Computed values

r²SCAN gives hexagonal BiAlCu (space group P6$_{3}$mc, No. 186) (remark: without LO-TO splitting) a maximum zone-center phonon frequency (no LO-TO splitting) of 250 cm-1.

GGA-PBEsol gives rhombohedral Al$_{2}$AsBi (space group R3m, No. 160) (remark: without LO-TO splitting) a maximum zone-center phonon frequency (no LO-TO splitting) of 345 cm-1.

HISS+SOC gives SrW2O6 (space group C2/m) (-0.5% biaxial strain in the (001) plane) (remark: without LO-TO splitting) a maximum zone-center phonon frequency (no LO-TO splitting) of 825 cm-1.

In experiments on unstrained Cu2O (cuprite, Pn-3m), the highest zone-centre phonon is 605 cm⁻¹ (single crystal, infrared reflectance with Kramers-Kronig transformation). GGA-PBEsol predicts that cuprite cuprous oxide (-1.5% uniaxial strain along [110]) (remark: without LO-TO splitting) has a maximum zone-center phonon frequency (no LO-TO splitting) of 655 cm-1.

GGA-PBEsol predicts that ZrPtSn (space group F-43m) (+3% uniaxial strain along [001]) (remark: without LO-TO splitting) has a maximum zone-center phonon frequency (no LO-TO splitting) of 195 cm-1.

HSE predicts that herzenbergite (tin monosulfide) (remark: without LO-TO splitting) has a maximum zone-center phonon frequency (no LO-TO splitting) of 299 cm-1.

r²SCAN gives rhombohedral ordered Si$_{1.5}$Ge$_{1.5}$N$_{4}$ (space group R-3m, No. 166) (remark: without LO-TO splitting) a maximum zone-center phonon frequency (no LO-TO splitting) of 906 cm-1.

As measured, SnS2 (P-3m1) has a highest zone-centre phonon of 339 cm⁻¹ (single crystal, room-temperature far-infrared reflectivity). rVV10 gives rhombohedral tin disulfide (space group R-3m, No. 166) (remark: without LO-TO splitting) a maximum zone-center phonon frequency (no LO-TO splitting) of 316 cm-1.

r²SCAN gives monoclinic HgZn$_{2}$CoMg$_{2}$ (space group C2/m, No. 12) (remark: without LO-TO splitting) a maximum zone-center phonon frequency (no LO-TO splitting) of 285 cm-1.

GGA-PBEsol gives orthorhombic PdRb$_{2}$F$_{3}$Cl (space group Amm2, No. 38) (+4.5% shear strain between [001] and [010]) (remark: without LO-TO splitting) a maximum zone-center phonon frequency (no LO-TO splitting) of 511 cm-1.

PET-MAD-S 1.6 (machine-learned potential) gives Si5C4Ge (space group I-4m2) (remark: without LO-TO splitting) a maximum zone-center phonon frequency (no LO-TO splitting) of 835 cm-1.

GGA-PBEsol predicts that cubic TlLi$_{3}$ (space group Fm-3m, No. 225) (+1% biaxial strain in the (111) plane) (remark: without LO-TO splitting) has a maximum zone-center phonon frequency (no LO-TO splitting) of 351 cm-1.

r²SCAN gives monoclinic GaAlY$_{6}$Se$_{4}$ (space group C2/m, No. 12) (+1.5% biaxial strain in the (001) plane) (remark: without LO-TO splitting) a maximum zone-center phonon frequency (no LO-TO splitting) of 302 cm-1.

GGA-PBEsol predicts that Pt3Au2Cu (space group P-3m1) (remark: without LO-TO splitting) has a maximum zone-center phonon frequency (no LO-TO splitting) of 245 cm-1.

r²SCAN gives MnCu2Ga (space group Fm-3m) (remark: without LO-TO splitting) a maximum zone-center phonon frequency (no LO-TO splitting) of 228 cm-1.

PET-OMat-S (machine-learned potential) gives trigonal In$_{2}$YS$_{3}$ (space group P-3m1, No. 164) (remark: without LO-TO splitting) a maximum zone-center phonon frequency (no LO-TO splitting) of 257 cm-1.

GGA-PBEsol gives hcp gold (+1% uniaxial strain along [11-20], other dimensions held) (remark: without LO-TO splitting) a maximum zone-center phonon frequency (no LO-TO splitting) of 142 cm-1.

r²SCAN predicts that δ-Al$_{3}$Pd$_{2}$ (+1% biaxial strain in the (11-20) plane) (remark: without LO-TO splitting) has a maximum zone-center phonon frequency (no LO-TO splitting) of 325 cm-1.

PET-OMat-S (machine-learned potential) predicts that VTl2F4 (space group I4/mmm) (+2.4% biaxial strain in the (001) plane, other dimensions held) (remark: without LO-TO splitting) has a maximum zone-center phonon frequency (no LO-TO splitting) of 364 cm-1.

r²SCAN predicts that hexagonal Sn$_{5}$Mg (space group P-62m, No. 189) (+2.25% uniaxial strain along [0001], other dimensions held) (remark: without LO-TO splitting) has a maximum zone-center phonon frequency (no LO-TO splitting) of 138 cm-1.

r²SCAN gives hexagonal InKO$_{2}$ (space group P6$_{3}$/mmc, No. 194) (remark: without LO-TO splitting) a maximum zone-center phonon frequency (no LO-TO splitting) of 515 cm-1.

EAM (force field) predicts that orthorhombic W$_{3}$Ta (space group Immm, No. 71) (+2% biaxial strain in the (001) plane, other dimensions held) (remark: without LO-TO splitting) has a maximum zone-center phonon frequency (no LO-TO splitting) of 208 cm-1.

GGA-PBEsol gives tetragonal TiAg$_{2}$MgS$_{4}$ (space group I-42m, No. 121) (remark: without LO-TO splitting) a maximum zone-center phonon frequency (no LO-TO splitting) of 406 cm-1.

r²SCAN gives hexagonal ZrHf$_{5}$O$_{6}$ (space group P-6, No. 174) (+4.5% shear strain between [1-100] and [0001]) (remark: without LO-TO splitting) a maximum zone-center phonon frequency (no LO-TO splitting) of 560 cm-1.

HSE predicts that Al4GaN5 (space group R-3m) (remark: without LO-TO splitting) has a maximum zone-center phonon frequency (no LO-TO splitting) of 868 cm-1.

In experiments on unstrained BaTiO3 (P4mm), the highest zone-centre phonon is 519 cm⁻¹ (polycrystal, Raman). SOGGA gives tetragonal barium titanate (-0.8% biaxial strain in the (110) plane) (remark: without LO-TO splitting) a maximum zone-center phonon frequency (no LO-TO splitting) of 501 cm-1.

GFN1-xTB (tight binding) gives orthorhombic In$_{4}$BPAs$_{4}$ (space group Imm2, No. 44) (remark: without LO-TO splitting) a maximum zone-center phonon frequency (no LO-TO splitting) of 498 cm-1.

As measured, unstrained SiC (3C (zinc blende), F-43m) has a highest zone-centre phonon of 797.5 cm⁻¹ (292 K, FTIR reflectance). r²SCAN predicts that monoclinic silicon carbide (space group C2/m, No. 12) (-3.6% uniaxial strain along [100]) (remark: without LO-TO splitting) has a maximum zone-center phonon frequency (no LO-TO splitting) of 1000 cm-1.

PET-MAD-S 1.6 (machine-learned potential) gives trigonal PbAlP (space group P3m1, No. 156) (remark: without LO-TO splitting) a maximum zone-center phonon frequency (no LO-TO splitting) of 456 cm-1.

GGA-PBEsol gives orthorhombic ordered Sc$_{0.5}$Al$_{0.5}$N (space group Pmn2$_{1}$, No. 31) (remark: without LO-TO splitting) a maximum zone-center phonon frequency (no LO-TO splitting) of 693 cm-1.

r²SCAN predicts that orthorhombic Pt$_{4}$CoFeTa$_{2}$ (space group Cmmm, No. 65) (remark: without LO-TO splitting) has a maximum zone-center phonon frequency (no LO-TO splitting) of 243 cm-1.

GGA-PBEsol gives MgScPtAu (space group F-43m) (on the lattice of MgScPtCu) (remark: without LO-TO splitting) a maximum zone-center phonon frequency (no LO-TO splitting) of 303 cm-1.